First-principles data

Within HSE06, the (10-10) surface of TbAl3Cl12 [P3112] (ending in 2 Cl over 2 Cl (out of TbCl2), 2 Al, 2 Cl, 2 Cl, 2 Cl and Tb2Cl6, from the bulk band edges) (remark: 4f levels left out) is found to have a valence band maximum below the vacuum level of 9.33 eV.

Within r2SCAN+U, the CoSrF5 (100) surface [C2/c] (F-terminated, with F and SrCoF beneath, from the bulk band edges) is found to have a valence band maximum below the vacuum level of 9.02 eV.

the Zn2HgS3 (100) surface [Fdd2] (S-terminated, with HgZn2S beneath, from the bulk band edges) was studied in HSE06, where its valence band maximum below the vacuum level equals 6.49 eV.

Within r2SCAN, the (01-1) facet of LiReO4 (lithium perrhenate) [P-1] (O-terminated, with 2 O beneath, from the bulk band edges) is found to have a valence band maximum below the vacuum level of 8.22 eV.

The (010) surface of HfSiTe4 [Cmc21] (ending in Te over Te and Te, from the bulk band edges) was studied in r2SCAN+rVV10, where its valence band maximum below the vacuum level equals 4.62 eV.

Within r2SCAN+U, the Cr2Al4O9 (0001) surface [P-3c1] (Cr-terminated, with 3 O beneath, from the bulk band edges) is found to have a valence band maximum below the vacuum level of 4.88 eV.

Within r2SCAN+rVV10, the (100) surface of C11H18CdO10 [P-1] (ending in O over H (out of CH2O), O, CH (out of CH2O), HO (out of CH2O), CHO (out of CH2O) and H, from the bulk band edges) is found to have a valence band maximum below the vacuum level of 5.94 eV.

The (100) surface of rock-salt MnTe [Fm-3m] (ending in MnTe over MnTe, from the bulk band edges) was studied in r2SCAN+rVV10, where its valence band maximum below the vacuum level equals 4.32 eV. In experiments on MnTe (P63mc), the ionisation energy is 5 eV (film, UPS work function plus XPS valence-band maximum).

Within r2SCAN+rVV10, the SnRb2As2 (110) surface [Ibam] (Rb-terminated, with As beneath, from the bulk band edges) is found to have a valence band maximum below the vacuum level of 2.26 eV.

the FeAg3F8 (100) surface [P1] (Ag-terminated, with F beneath, from the bulk band edges) was studied in r2SCAN, where its valence band maximum below the vacuum level equals 7.04 eV.

Within HSE06, the OsLa6I10 (011) surface [P-1] (I-terminated, with I (out of LaI), I, La (out of LaI), La and La beneath, from the bulk band edges) is found to have a valence band maximum below the vacuum level of 4.30 eV.

Within HSE06, the (001) facet of Mg2C3 (magnesium sesquicarbide) [C2/m] (Mg-terminated, with C beneath, from the bulk band edges) is found to have a valence band maximum below the vacuum level of 3.26 eV.

Within HSE06, the (110) surface of Tm2ZnS4 [Pnma] (ending in 2 S over ZnS2, from the bulk band edges) (remark: 4f levels left out) is found to have a valence band maximum below the vacuum level of 7.11 eV.

The (111) surface of Mg3ZnO4 [P4/mmm] (ending in ZnO over MgO, from the bulk band edges) was studied in HSE06, where its valence band maximum below the vacuum level equals 5.71 eV.

the K2CuC2O6 (100) surface [Fdd2] (O-terminated, with KCO, O and Cu beneath, from the bulk band edges) was studied in HSE06, where its valence band maximum below the vacuum level equals 6.68 eV.

the MoGaMgO4 (110) surface [Imma] (terminated by a half layer of Ga, with MgMoO4 beneath, from the bulk band edges) was studied in r2SCAN+U, where its valence band maximum below the vacuum level equals 5.43 eV.